Computed values

According to DFT-r2SCAN, Y2AsO (space group Pmmn, no. 59) has a computed band gap E_g of 0.00 eV. At the DFT-r2SCAN level, a (021)-oriented Sc6O5 surface (space group C2/m, no. 12) shows a vacuum work function of 3.12 eV. According to derived from HSE06, and from the study of doping limits (r2SCAN, against HSE06's band edges), Ga2CuAgO4 (space group P-6m2, no. 187) has an energy difference between the n-type and p-type doping limits of 2.20 eV. According to DFT-r2SCAN, LuY2O2Se2Br (space group I4mm) has a G-modulus of 36 GPa and a modulus of elasticity of 92 GPa. At the DFT-HSE06 level, GaSc7La8O24 (space group P-1, no. 2) shows a computed band gap E_g of 5.97 eV. According to DFT-HSE06, alpha-platinic oxide (space group P-3m1, no. 164) has a computed band gap E_g of 2.92 eV. As measured, PtO2 (P-3m1) has a band gap of 1.8 eV (nanostructure, quoted from Jin et al.). At the r2SCAN+rVV10 level, Bi3CeSe6 (space group P21/m, no. 11) (remark: the magnetic order is undecided) shows a largest site-resolved magnetic moment of 1.00 μ_B and a magnetisation μ_0M of 0.00 T. At the DFT-r2SCAN level, a (100)-oriented HgAg4Si2S7 surface (space group Cc, no. 9) shows a surface energy per unit area of 0.30 J/m². According to DFT-r2SCAN, OsLaGe3 (space group I4mm, no. 107) has a volume of 20.2 A^3/atom. According to DFT-r2SCAN, Zn2Y5 (space group C2/c, no. 15) (remark: another defect is cheaper) has an energy cost of the most favourable interchange of two atoms of different species of 1.66 eV. At the DFT-r2SCAN level, Sc2Y2O (space group P4/mmm, no. 123) shows an enthalpy of formation of -1.21 eV per atom. According to DFT-r2SCAN, Fe4TaHf (space group P-3m1, no. 164) has a bulk modulus B of 169 GPa.